Within SG4, In4AlAs5 (space group Cm, monoclinic) (remark: doubtful: the gap is so narrow that the bands may be crossed or inverted) is found to have a calculated Eg (direct) of 0.069 eV.

Within HSEsol, scheelite-type calcium molybdenum oxide (biaxial ε∥ = -0.8%, (100) plane) is found to have a calculated Eg (direct) of 4.963 eV. In the lab, unstrained CaMoO4 (tetragonal scheelite, I41/a) shows a band gap of 4.5 eV (single crystal, optical absorption).

C2H6Se2 (space group P2_12_12_1, orthorhombic) was studied in HSE06+D3(BJ), where its calculated Eg (direct) equals 4.567 eV and its directional harmonic mean hole mass ⟨1/mh*⟩⁻¹ equals 2.806 m0.

Within OFR2, SnGe2SeTe2 (space group P-3m1) (+3% biaxial strain in the (11-20) plane, other dimensions held) (remark: doubtful: the gap is so narrow that the bands may be crossed or inverted) is found to have a calculated Eg (direct) of 0.153 eV.

Within HSE06+D3(BJ), CH3N3O2Se (space group P-1, triclinic) (in the unit cell of CH3N3O2S) is found to have a calculated Eg (direct) of 5.034 eV.

Within DD-r2SCANH, C2H4N2Se2 (space group P2_1/c, monoclinic) (external pressure of 1 GPa) is found to have a calculated Eg (direct) of 3.474 eV.

Within HSE12s, BeCd3SeTe3 (space group Amm2, orthorhombic) (in the unit cell of BeZn3SeTe3) is found to have a calculated Eg (direct) of 2.270 eV.

Within HSE06@PBE, lithium carbodiimide (Li2CN2) (space group I4/mmm, tetragonal) ((001) in-plane biaxial strain of +1%, no out-of-plane cell relaxation) is found to have a calculated Eg (direct) of 4.804 eV.

CaZrN2 (space group R-3m) was studied in GW (G₀W₀@HSE06), where its calculated Eg (direct) equals 2.233 eV.

Within HSE06, M-type lutetium orthotantalate (space group C2/c, monoclinic) (biaxial ε∥ = -1%, (001) plane) is found to have a calculated Eg (direct) of 5.746 eV, a directional harmonic mean hole mass ⟨1/mh*⟩⁻¹ of 1.693 m0, an energy difference ΔE with respect to the unstrained lattice of 2.154 meV per atom and an average in-plane stress (tensile positive) of -2.853 GPa.

BaSrGeAs2 (space group P2_1, monoclinic) (biaxial ε∥ = -0.75%, (001) plane) was studied in HSE06, where its calculated Eg (direct) equals 1.274 eV.

SnZr3S4Se4 (space group P3m1, trigonal) was studied in HSE06+D3(BJ) (remark: doubtful), where its calculated Eg (direct) equals 0.258 eV.

Within DD-PBE0, NaZn2AlSe4 (space group I-42m, tetragonal) is found to have a calculated Eg (direct) of 2.724 eV.

MgGeS3 (space group C2/c, monoclinic) was studied in HSE06, where its calculated Eg (direct) equals 2.621 eV.

Sn2Pb2SSe3 (space group P3m1, trigonal) (external pressure of 3 GPa) was studied in evGW0@r2SCAN, where its calculated Eg (direct) equals 0.711 eV.

Within TASK, Mg2CuGaSe4 (space group I-4) (at 6 GPa) is found to have a calculated Eg (direct) of 2.648 eV.